First-principles data

With r2SCAN, we obtain for ordered Sn0.4Ge0.2Si0.4 in Imm2 (uniaxial strain ε = +1.2% along [100]) a mean atomic volume of 26.3 Å³ per atom.

Calculations on ordered Sn0.625Si0.375 in P-43m with PBEsol (remark: without LO-TO splitting) yield a highest phonon wavenumber at q = 0 (without LO–TO splitting) of 326 cm-1.

With PBE, we obtain for ordered Cd0.5Hg0.5Se in P-4m2 a lowest ω_opt(Γ) (< 0 if imaginary) of 29.07 cm-1.

With rSCAN, we obtain for zinc-blende boron phosphide ((110) in-plane biaxial strain of +2.4%) a computed smallest direct gap of 3.096 eV. As measured, BP (F-43m) has a smallest direct gap of 4.25 eV (film, photo- and electroreflectance).

Calculations on SnHfO4 in Cmmm ((001) in-plane biaxial strain of +3%) with LDA yield a strain energy of 23.31 meV/atom and an average in-plane normal stress (+ tensile, − compressive) of 9.948 GPa.

Calculations on calcite-type iron carbonate with LAK yield a magnetization M of 0.80 μB/atom.

Calculations on C54 titanium disilicide (uniaxial strain ε = -1% along [001]) with PBE yield a lattice constant a of 4.818 Å, a cell length b of 8.271 Å, a c-axis length of 8.472 Å, a density of 4.094 g/cm³, a mean nearest-neighbour distance of 2.525 Å and a minimum first-shell coordination distance d_min of Ti of 2.539 Å. Measurements on TiSi2 (Fddd) find a = 4.8, b = 8.27, c = 8.55 Å (quoted from Rosenkranz and Frommeyer, on the paper's own axes). Measurements on unstrained TiSi2 (Fddd) find a density of 4 g/cm³ (300 K).

With PET-OMat-S (machine-learned potential), we obtain for Y6AlC2Pb in P4/mmm ((001) in-plane biaxial strain of -3%) a mean atomic volume of 22.3 Å³ per atom.

Calculations on ordered Sc0.75Al0.25N in Cmmm (+2% axial strain along [001] at fixed cross-section) with r2SCAN yield a computed smallest direct gap of 0.640 eV.

Calculations on Ti2CaGeO6 in Fm-3m (pressure: 9 GPa) with optB88-vdW (remark: doubtful) yield a directional harmonic mean hole mass ⟨1/mh*⟩⁻¹ of 1.256 m_0.

Calculations on CaF2 in P42/mnm (at 2.5 GPa) with rSCAN (remark: doubtful: it includes the strain energy of another functional's geometry) yield a H − H_fluorite of 123.2 meV/atom.

Calculations on NbTaK2O6 in P4/mmm with HSE06@PBE yield a computed bandgap energy of 3.49 eV. Experimentally, KTa0.5Nb0.5O3 (alloy) has a band gap of 3.6 eV.

With PBEsol, we obtain for Pb2ZrTiO6 in Pmm2 (+1% biaxial strain in the (010) plane) a computed bandgap energy of 2.26 eV.

With rVV10, we obtain for MnNBr in P-6m2 (pressure: 3 GPa) (remark: not the ground state) a magnetization M of 1.32 μB/atom.

With PBE, we obtain for CoScSi in Pnma an enthalpy of formation of -0.84 eV/atom.

Calculations on Bi4O4TeSe in Cmmm (uniaxial strain ε = +2% along [010]) with r2SCAN yield a strain energy of 2.069 meV/atom and a stress along the uniaxial loading direction (positive for tension) of 1.880 GPa.

Calculations on TeMoO6 in I4/m with PET-MAD-S 1.6 (machine-learned potential) yield a highest zone-center phonon frequency of the computed cell of 971.5 cm-1.

Calculations on Ga2In4As3Sb3 in Amm2 with r2SCAN+D3(BJ) yield a computed bandgap energy of 0.00 eV.

Calculations on sodium zinc orthosilicate in Pc ((001) in-plane biaxial strain of +2.4%) with r2SCAN yield a longest Si–X distance (X = first-shell neighbor) of 1.648 Å and a strain component in the direction normal to (001) of -2.751 %.

Calculations on Sn3ZrS8 in R-3m (uniaxial strain ε = -0.8% along [0001]) with WC yield an electron band mass of 0.30 m_0.

With WC, we obtain for Mo2NbN3 in Immm (remark: doubtful: it includes the strain energy of another functional's geometry) an enthalpy of formation of -0.54 eV/atom.

With LDA, we obtain for ordered Cd0.8Zn0.2O in R-3m a mean atomic volume of 12.0 Å³ per atom.

Calculations on ordered W0.25Mo0.75S2 in Pmm2 ((001) in-plane biaxial strain of +1.6%) with HSE06@PBE yield a computed smallest direct gap of 1.999 eV.

Calculations on Ti2PbCaO6 in Pmm2 with SevenNet-l3i5 (machine-learned potential) (remark: doubtful: it relaxed to a cell whose proportions differ from the given one's by over 8%) yield a Hill shear modulus of 34.62 GPa, a Young's modulus (Voigt–Reuss–Hill average) of 88.30 GPa, a Poisson's ratio (Hill) of 0.275, a longitudinal wave velocity of the polycrystalline aggregate of 4.571 km s⁻¹, a shear sound speed (polycrystalline) of 2.545 km s⁻¹ and a θD from the mean sound velocity of 353.1 K.

With LDA, we obtain for Ga3Al2BN6 in Cm a mean atomic volume of 9.9 Å³ per atom.

Calculations on SbAlP2 in P-4m2 with MS2 yield a density of states within about 0.2 eV of the Fermi energy of 0.384 states/eV per atom and a mean Fermi velocity ⟨vF⟩ of 5.350 10⁵ m/s.

With r2SCAN+rVV10, we obtain for MoHfN2 in P-6m2 a density of states within about 0.2 eV of the Fermi energy of 0.242 states/eV per atom and a mean Fermi velocity ⟨vF⟩ of 2.394 10⁵ m/s.

Calculations on RuB4 in Pnnm with MACE-MPA-0 (machine-learned potential) yield a mean atomic volume of 8.1 Å³ per atom.

With PBEsol, we obtain for SnAlCe in I41md (-2.4% biaxial strain parallel to (001), zero out-of-plane strain) a mean nearest-neighbour distance of 2.775 Å, a minimum first-shell coordination distance d_min of Ce of 3.260 Å and a longest Ce–X distance (X = first-shell neighbor) of 3.413 Å.

With PBE+D3(BJ), we obtain for ordered WS0.5Se1.5 in C2/m a mean atomic volume of 19.2 Å³ per atom.

Calculations on ordered In0.75Ga0.25N in Cm ((100) in-plane biaxial strain of +2.4%) with SevenNet-l3i5+D3(BJ) (machine-learned potential) yield a mean atomic volume of 15.1 Å³ per atom.

With PBE0@PBE, we obtain for Tl2TeCl6 in Fm-3m (uniaxial strain ε = -1% along [001]) a computed smallest direct gap of 3.997 eV.